At the r²SCAN level, Nb4Cu (C2/m) shows a minimum optical phonon frequency ω_min at the Γ point (imaginary modes negative) of 84.52 1/cm.
According to MGGAC, ScBiS2 (P1) has a CBM effective mass of 0.49 m0.
At the EAM (force field) level, nickel monoaluminide (Pmmn) (remark: doubtful: it relaxed to a cell whose proportions differ from the given one's by over 8%) shows a volume of 14 Å³/atom. As measured, NiAl (Pm-3m) has a volume of 11.96 Å³/atom (diffraction).
According to MS0, Y2AgO2 (I4/mmm) has a ΔHf of -2.7 eV/atom.
At the TM level, AuSnSb2 (Cmmm) shows a ΔHf of 0.0 eV/atom.
According to LAK, Al4BP5 (R3m) (remark: doubtful: it includes the strain energy of another functional's geometry) has a ΔHf of -0.5 eV/atom.
At the r²SCAN level, In7P2As2Sb3 (R3m) (remark: without LO-TO splitting) shows a maximum zone-center phonon frequency (no LO-TO splitting) of 307 1/cm.
At the LDA+U level, Ba2CuO2F (R-3m) shows a CBM effective mass of 0.92 m0.
According to HSE06, AgCu2I4 (P-42m) (biaxially strained by -2.4% in the (001) plane) (remark: doubtful: the k-mesh, or the interpolation on it, may be too coarse) has a D(E) averaged from about 0.2 eV below to about 0.2 eV above EF of 0.663 states/eV per atom.
At the r2SCAN50 level, LiCl2 (P-1) shows a calculated direct band gap of 7.425 eV.
At the r2SCAN+D4 level, Li2O (Pnma) (+1% uniaxial strain along [010], other dimensions held) shows a strain energy of 0.398 meV/atom and a uniaxial stress σ (positive in tension) of 1.681 GPa.
At the GGA-PBEsol level, Ag2GaBSSe3 (P1) (biaxially strained by +1% in the (001) plane) shows a volume of 20 Å³/atom.
At the GGA-PBEsol level, BeCdSnSiP4 (I-4) shows a transverse sound velocity vt of the polycrystalline aggregate of 3.273 km/s and an elastic-constant Debye temperature TD of 396.9 K.
According to r²SCAN, Cu3VS3Se (R3m) has a calculated direct band gap of 1.472 eV.
According to TM, NbVW (P3m1) has a D(E) averaged from about 0.2 eV below to about 0.2 eV above EF of 1.139 states/eV per atom and an average band velocity magnitude at EF of 3.740 10⁵ m/s.
At the LDA level, Cs5CuSb2 (R-3m) shows a CBM effective mass of 0.19 m0.